Li2WO4-I: calculated and measured properties

### Debye temperature
| source | value | notes |
|---|---|---|
| DFT (r2SCAN) | 283 K | calculated |
| measured | 205 K | uncertainty 40 K, X-ray diffraction |
| measured | 172 K | effective value for W atoms, anhydrous, Mössbauer recoil-free fraction |

### Lattice constant a
| source | value | notes |
|---|---|---|
| hybrid DFT (HSE06) | 14.4 Å | calculated |
| DFT (LDA) | 14.04 Å | calculated |
| vdW-DF-cx | 14.45 Å | calculated |
| RPBE | 14.82 Å | calculated |
| SCAN | 14.3 Å | calculated |
| DFT-PBEsol | 14.36 Å | calculated |
| DFT (r2SCAN) | 14.34 Å | calculated |
| rVV10 | 14.4 Å | calculated |
| PBE0 | 14.4 Å | calculated |
| DFT-PBE | 14.55 Å | calculated |
| rev-vdW-DF2 | 14.41 Å | calculated |
| HSEsol | 14.26 Å | calculated |
| optB86b-vdW | 14.4 Å | calculated |
| PBE+U | 14.56 Å | calculated |
| measured | 14.376 Å | powder X-ray diffraction |

### Volume
| source | value | notes |
|---|---|---|
| DFT (LDA) | 12.71 Å³/atom | calculated |
| HSE06+D3 | 13.08 Å³/atom | calculated |
| SCAN | 13.39 Å³/atom | calculated |
| PBE+D3 | 13.55 Å³/atom | calculated |
| LAK | 13.52 Å³/atom | calculated |
| DFT-PBEsol | 13.56 Å³/atom | calculated |
| rev-vdW-DF2 | 13.74 Å³/atom | calculated |
| rVV10 | 13.7 Å³/atom | calculated |
| revPBE | 14.8 Å³/atom | calculated |
| r²SCAN0 | 13.28 Å³/atom | calculated |
| PBE0 | 13.67 Å³/atom | calculated |
| DFT (r2SCAN) | 13.49 Å³/atom | calculated |
| DFT-PBE | 14.12 Å³/atom | calculated |
| hybrid DFT (HSE06) | 13.69 Å³/atom | calculated |
| measured | 13.61 Å³/atom | diffraction |

### Band gap
| source | value | notes |
|---|---|---|
| vdW-DF2 | 4.86 eV | calculated |
| r²SCAN, corrected for spin-orbit coupling | 5.60 eV | calculated |
| DFT-PBE | 5.12 eV | calculated |
| r²SCAN+rVV10, corrected for spin-orbit coupling | 5.57 eV | calculated |
| PBE+D3 | 5.12 eV | calculated |
| AM05 | 5.13 eV | calculated |
| DD-r²SCANH with spin-orbit coupling | 9.10 eV | calculated |
| DFT (r2SCAN) | 5.64 eV | calculated |
| hybrid DFT (HSE06) | 6.77 eV | calculated |
| PBE0 | 7.67 eV | calculated |
| PBE+U | 5.20 eV | calculated |
| BEEF-vdW | 5.14 eV | calculated |
| DFT-PBEsol | 5.15 eV | calculated |
| revPBE | 5.15 eV | calculated |
| measured | 4.1 eV | optical gap, direct allowed Tauc fit, UV-Vis Kubelka-Munk Tauc plot |
| measured | 3.5 eV | optical gap, indirect allowed Tauc fit, UV-Vis Kubelka-Munk Tauc plot |

### Formation energy
| source | value | notes |
|---|---|---|
| HSE06, corrected for spin-orbit coupling | -2.283 eV/atom | calculated |
| PET-MAD (a learned potential that was trained on r²SCAN), at its own relaxed structure and not DFT's | -2.434 eV/atom | calculated |
| PET-OMATPES (a learned potential that was trained on r²SCAN), at its own relaxed structure and not DFT's | -2.391 eV/atom | calculated |
| DFT-PBE | -2.296 eV/atom | calculated |
| PBE0 | -2.297 eV/atom | calculated |
| hybrid DFT (HSE06) | -2.289 eV/atom | calculated |
| vdW-DF-cx | -2.302 eV/atom | calculated |
| DFT (LDA) | -2.482 eV/atom | calculated |
| optB86b-vdW | -2.381 eV/atom | calculated |
| r²SCAN+D3 | -2.424 eV/atom | calculated |
| DFT-PBEsol | -2.285 eV/atom | calculated |
| DFT (r2SCAN) | -2.422 eV/atom | calculated |
| HSE06+D3 | -2.255 eV/atom | calculated |
| PBE+D3 | -2.292 eV/atom | calculated |
| measured | -1603 kJ/mol, or -2.373 eV/atom | formation enthalpy |

### Lattice constant c
| source | value | notes |
|---|---|---|
| optB88-vdW | 9.611 Å | calculated |
| DFT (r2SCAN) | 9.555 Å | calculated |
| DFT-PBEsol | 9.57 Å | calculated |
| revPBE+D3 | 9.599 Å | calculated |
| RPBE | 9.881 Å | calculated |
| MS2 | 9.541 Å | calculated |
| DFT-PBE | 9.698 Å | calculated |
| hybrid DFT (HSE06) | 9.598 Å | calculated |
| DFT (LDA) | 9.379 Å | calculated |
| BEEF-vdW | 9.743 Å | calculated |
| rVV10 | 9.611 Å | calculated |
| r²SCAN+D4 | 9.573 Å | calculated |
| B3LYP | 9.65 Å | calculated |
| PBE0 | 9.592 Å | calculated |
| measured | 9.602 Å | phenakite type, single crystal, X-ray diffraction |
| measured | 9.616 Å | powder X-ray diffraction |

### Static dielectric constant
| source | value | notes |
|---|---|---|
| DFT (r2SCAN) | 4.96 | calculated |
| DFT-PBEsol | 5.193 | calculated |
| measured | 5.5 | ceramic, microwave frequency, sintered at 640 C |